Calculated properties

According to DFT (PBEsol), Mg1 Pt3 Ti2 (P4/mmm, tetragonal) has a calculated band gap of 0.0 eV.
According to DFT (r2SCAN), Hf1 La2 Mg1 O6 (R3, rhombohedral) (remark: doubtful; without LO-TO splitting) has a highest Γ-point phonon frequency of 718 cm-1.
At the DFT (PBEsol) level, B2 PdCu (Pm-3m, cubic) (at 12 gigapascals) shows a calculated band gap of 0.0 eV. Experimentally, PdCu (Pm-3m) at ambient pressure has a band gap of 0 eV (metallic, no gap).
At the r²SCAN+SOC level, Pt2 Sc1 Zn3 (Cmmm, orthorhombic) shows a mean density of states in a window of roughly ±0.4 eV centred on EF of 0.484 states/eV per atom.
According to DFT (r2SCAN), As1 Ba2 Ge2 P1 Rh4 (Amm2, orthorhombic) has a mean density of states in a window of roughly ±0.4 eV centred on EF of 0.443 states/eV per atom, a Γ-point frequency of the computational cell's topmost phonon branch of 347.6 cm-1 and an energy of mixing ΔE_mix (reference states: BaRh2GeP and BaRh2GeAs, both in space group I4mm) of 1.580 meV/atom.
According to N12-SX, Ga2 In2 S2 Se1 Te1 (Pm, monoclinic) has a calculated band gap of 1.8 eV.
At the HISS level, Ba4Cu2AsP (P2/m) (on the lattice of Ba4Au2AsP) shows a calculated band gap of 1.3 eV.
According to hybrid DFT (HSE06), F1 In1 (P4/nmm, tetragonal) has a calculated band gap of 1.7 eV.
At the DFT (r2SCAN) level, F5 In1 Sn1 (Immm, orthorhombic) (+0.75% isotropic strain within the (001) plane) shows a lattice constant a of 4.152 angstrom, a unit-cell edge length b of 7.728 angstrom, a cell parameter along the c axis of 9.072 angstrom, a crystal density of 3.748 g cm⁻³, a ⟨dNN⟩ of 2.057 angstrom and a distance from fluorine to the closest atom in its first coordination shell of 1.938 angstrom.
At the rVV10 level, B3 C1 Mo6 (Amm2, orthorhombic) shows a mean density of states in a window of roughly ±0.2 eV centred on EF of 0.541 states/eV per atom.
At the r²SCAN+SOC level, CaPtLi2 (P4/mmm) (on the lattice of CaPtAu2) (remark: doubtful) shows an average band velocity magnitude at EF of 5.104 10⁵ m/s.
According to vdW-DF3-opt2, Pb2MgSSe2 (Imm2) has a hole conductivity effective mass (directional harmonic mean) of 0.225 mₑ.
At the DFT (PBEsol) level, Ni2AuSn2 (P3m1) (at 12 GPa) shows a calculated band gap of 0.0 eV.
At the MACE-MPA-0 (machine-learned potential) level, CdZnSe2 (Pmc21) shows a lowest Γ-point phonon frequency excluding acoustic modes (imaginary reported as negative) of 35.59 cm-1.
At the vdW-DF-cx level, Ga1 In3 N6 Sc2 (C2/m, monoclinic) (remark: doubtful: it includes the strain energy of another functional's geometry) shows a ΔHf of -0.7 eV/atom.
According to DFT (r2SCAN), Ca1 Cl1 P1 Sr1 (P3m1, trigonal) has a lattice constant a of 4.409 angstrom, a cell parameter along the c axis of 7.435 angstrom, a crystal density of 2.576 g cm⁻³ and a ⟨dNN⟩ of 2.857 angstrom.
According to rev-vdW-DF2, Pb2SnS3 (Pmmn) has a calculated band gap of 0.2 eV.
According to mBJ, MgNiO2 (Pmmm) (-4.5% uniaxial strain along [001], other dimensions held) has a maximum local spin moment of 1.705 Bohr magnetons.
At the DFT-LDA level, Al2 Ga1 V3 Zn6 (C2/m, monoclinic) shows a mean density of states in a window of roughly ±0.4 eV centred on EF of 0.431 states/eV per atom.
At the DFT (PBEsol) level, Ca3 N6 W2 (I4/mmm, tetragonal) (-3.6% biaxial strain parallel to (001), zero out-of-plane strain) (remark: without LO-TO splitting) shows a highest Γ-point phonon frequency of 933 cm-1.
At the PET-MAD-S 1.6 (machine-learned potential) level, Zn3Hg2Te5 (R3m) shows an elastic tensor component C44 of 16.66 GPa, a ν_VRH of 0.313, a longitudinal sound velocity vl (polycrystalline) of 3.219 km/s, an isotropic aggregate VS of 1.679 km/s and a Debye temperature from elastic wave velocities of 177.7 K.
At the hybrid DFT (HSE06) level, Sn (P2_1/m, monoclinic) shows a calculated band gap of 0.0 eV. In the lab, Sn (α (gray tin), Fd-3m) shows a band gap of 0.0 eV (zero-gap).
At the DFT (PBEsol) level, B1 Na1 O4 V1 (I-4, tetragonal) shows a net magnetic moment μ of 0.1 μ_B/atom.
According to BEEF-vdW, Hf3VC2N2 (P4mm) (remark: doubtful: the cell isn't fully relaxed) has a net magnetic moment μ of 0.2 μ_B/atom.
At the DFT (PBEsol) level, NaLiTeO4 (I-4) shows a bulk modulus K of 27 GPa.
At the DFT (PBEsol) level, Hf2 Sc1 Zr2 (C2/m, monoclinic) shows a ΔHf of 0.0 eV/atom.
At the SevenNet-0 (machine-learned potential) level, cubic CsCdCl3 (Pm-3m, cubic) shows an atomic volume of 30 Å³ per atom. In experiments on CsCdCl3 (Pm-3m), the volume is 28.12 Å³/atom (diffraction).
According to DFT (PBEsol), B1 C1 Na1 (P-6m2, hexagonal) has a bulk modulus K of 140 GPa.
At the PET-OMAD-S+D3(BJ) (machine-learned potential) level, stannite-type Cu2MgSnSe4 shows an atomic volume of 23 Å³ per atom.
At the SevenNet-l3i5 (machine-learned potential) level, Cl1 F2 Rb1 (R-3m, rhombohedral) (remark: doubtful: it relaxed to a cell whose proportions differ from the given one's by over 8%) shows a ΔHf of -1.7 eV/atom.
At the GFN1-xTB (tight binding) level, Nb1 S1 Se3 W1 (P3m1, trigonal) (+0.8% isotropic strain within the (0001) plane) (remark: doubtful: it relaxed to a cell whose proportions differ from the given one's by over 8%) shows an atomic volume of 18 Å³ per atom.
At the PET-OMat-S (machine-learned potential) level, As1 Ta1 (P-62m, hexagonal) (remark: without LO-TO splitting) shows a highest Γ-point phonon frequency of 269 cm-1. Experimentally, As1 Ta1 (non-centrosymmetric body-centred tetragonal, I41md) has a highest zone-centre phonon of 260.9 cm⁻¹ (single crystal, 300 K, polarized Raman scattering).